Calculated properties

r2SCAN gives a Zn atom occupying a Ti lattice site in A15 Ti3Ir (No. 223) (16.7% Zn) an avg. dopant–NN distance (14 neighbors) of 2.886 Å and an atomic volume change ΔΩ/Ω0 of -2.039 %.
HSE06 predicts that a (10-10) slab of intermetallic Fe2PtNi (No. 166) (6.8 Å film) has a computed bandgap energy of 0.00 eV.
r2SCAN predicts that a Sb atom occupying a Si lattice site (4-fold site) in C3 Si5 (No. 121) (10% Sb) (remark: doubtful: the cell may not be fully relaxed) has a unit-cell edge length a of 4.719 Å, a c of 9.255 Å, an avg. dopant–NN distance (4 neighbors) of 2.417 Å and an atomic volume change ΔΩ/Ω0 of 3.575 %.
optPBE-vdW predicts that a slab cut parallel to the (100) plane of Ta4N5 (tantalum nitride) (about 14 Å thick, with C for the outermost N) has a N(E) within ~0.2 eV of EF of 0.300 states/eV per atom.
TM gives a Si atom occupying a Zn lattice site in ZnGeO3 ilmenite (1 in 8) (remark: doubtful: it includes the strain energy of another functional's geometry) a ΔE_sub of 2.11 eV.
PBEsol predicts that Sb substituting for Bi (next to 6 Hf) in Hf3TiBi2P2 (P3m1) (1 in 8) has a ΔE_sub of -0.67 eV.
TM predicts that a Ca atom occupying a Mo lattice site in cubic perovskite BaMoO3 (No. 221) (1 in 8) (remark: doubtful: it includes the strain energy of another functional's geometry) has a ΔE_sub of -2.03 eV.
PBEsol predicts that Sc6PdSi2 (scandium palladium silicide) (No. 189) has an elastic stiffness constant C33 of 105.0 GPa, an elastic stiffness constant C44 of 56.59 GPa, a Hill-averaged Poisson ratio of 0.328, a polycrystalline P-wave velocity of 5.739 km s⁻¹, a polycrystalline transverse sound velocity of 2.906 km s⁻¹ and an elastic Debye temperature θD of 358.4 K.
MS0 predicts that a Ge atom occupying an In lattice site (site 3 of 3) in In3 S1 Se2 (No. 12) (1 in 18) has a computed widest DOS gap near the Fermi level EF of 0.734 eV and a computed HOMO-LUMO gap of 0.000 eV.
PBEsol predicts that In substituting for Ga in MnRh6Ga (Pmmm) (1 in 4) has a ΔE_sub of 0.80 eV.
HSE06 predicts that neutral antisite Mg on the Ge sublattice (8-fold site) in BaMg4Ge3 (barium magnesium germanide) (No. 123) (32-atom cell) has a N(E) within ~0.4 eV of EF of 0.187 states/eV per atom.
SOGGA predicts that a (001) slab of Pd8CuGe2 (palladium copper germanide) (No. 71) (11.5 Å film) has a N(E) within ~0.2 eV of EF of 0.575 states/eV per atom.
SevenNet-0+D3(BJ) (machine-learned potential) gives Bi2 Se1 Te2 (No. 8) a K0 of 36 GPa. In the lab, Bi2 Se1 Te2 (alloy, R-3m) shows a bulk modulus of 38.3 GPa (synchrotron powder diffraction).
PBEsol gives Pb4SnSe5 (lead tin selenide) (No. 166) a computed HOMO-LUMO gap of 0.015 eV.
PBEsol gives thortveitite (Sc2Si2O7) (No. 12) an average volume per atom of 11.5 A^3/atom. Experiment gives it a volume of 11.47 Å³/atom (diffraction).
HISS gives 2H-MoTe2 (P63/mmc) a computed widest DOS gap near the Fermi level EF of 1.223 eV and a computed HOMO-LUMO gap of 1.223 eV. Experimentally, it has a band gap of 1.0 eV (single crystal, resistivity versus temperature).